Within r2SCAN+U, NiCaO3 (Pnma, #62) is found to have a ΔE_f of -1.75 eV atom⁻¹.
Within r2SCAN+rVV10, RbLa2CuS6 (C2/c) is found to have a ΔE_f of -1.61 eV atom⁻¹.
Within DFT (PBE), Al2Pd5La (I4/mmm, #139) is found to have a magnetization M of 0.00 μB/atom.
Mn4AsCl5 (Cmmm) was studied in r2SCAN+U, where its largest atom-resolved magnetic moment equals 4.49 μ_B, its magnetisation μ_0M equals 0.00 T and its energy of the lowest non-ferromagnetic order relative to the ferromagnetic state equals -34 meV per magnetic atom.
Within DFT (r2SCAN), Bi2CsF7 (Cmmm, #65) is found to have a cell volume per atom of 18.2 Å^3/atom.
Zr2CuLiS4 (P2/m, #10) was studied in DFT (PBEsol), where its cell volume per atom equals 16.4 Å^3/atom.
Within DFT (r2SCAN), NiFeSb4 (P2/m, #10) is found to have a ΔE_f of -0.06 eV atom⁻¹.
Within DFT (r2SCAN), Ni2NaO4 (P2_1/m, #11) is found to have a ΔE_f of -1.26 eV atom⁻¹.
Bi4I (C2/m, #12) was studied in r2SCAN+D4, where its ρ equals 8.47 g cm⁻³, its energy relative to competing phases equals 15 meV/atom and its DOS at the Fermi level equals 0.28 per eV per atom.
As3SeCl (P31m, #157) was studied in hybrid DFT (HSE06), where its calculated band-gap energy equals 1.33 eV.
Within DFT (PBE), Zr3Pd4Bi4 (Cm) is found to have a ΔE_f of -0.53 eV atom⁻¹.
AlSb2Te2Cl4 (P-1, #2) was studied in r2SCAN+rVV10, where its cell volume per atom equals 30.6 Å^3/atom.
RbCo2F6 (P21/m) was studied in r2SCAN+U, where its ΔE_f equals -2.42 eV atom⁻¹.
Within DFT (r2SCAN), InZnLiP2 (P-4m2, #115) is found to have a magnetization M of 0.00 μB/atom.
ZrSnTe (P4/nmm) was studied in DFT (r2SCAN), where its magnetization M equals 0.00 μB/atom.
SnMnF4 (I4_1md, #109) was studied in PBE+U, where its calculated band-gap energy equals 3.60 eV.
PdOsBaAs2 (I4/mmm, #139) was studied in DFT (PBE), where its ΔE_f equals -0.55 eV atom⁻¹.
Within r2SCAN+rVV10, FeBrCl (P6_3mc, #186) is found to have a ρ of 4.12 g cm⁻³, an energy relative to competing phases of 7 meV/atom and a cohesive energy of the solid of 3.49 eV atom⁻¹.
Cs3AuO2 (P42/mnm) was studied in r2SCAN+rVV10, where its compression modulus equals 32 GPa.
ThCu2Ba2S5 (C2/m, #12) was studied in DFT (r2SCAN), where its ΔE_f equals -1.82 eV atom⁻¹.
Fe2EuAs2 (I4/mmm, #139) was studied in DFT (r2SCAN), where its magnetization M equals 0.00 μB/atom. In experiments on Fe2EuAs2 (Fmmm), the saturation moment per atom is 1.4 μB (in a saturating field, along c, 2 K, SQUID magnetometry).
Within DFT (r2SCAN), V2RbHS2 (P4/mmm, #123) is found to have a cell volume per atom of 18.2 Å^3/atom.
Within DFT (r2SCAN), YLaB4C4 (P4/m, #83) is found to have a G-modulus of 120 GPa and a Young's modulus of 294 GPa.
Within hybrid DFT (HSE06), NbScO4 (I-4m2, #119) is found to have a cell volume per atom of 13.1 Å^3/atom.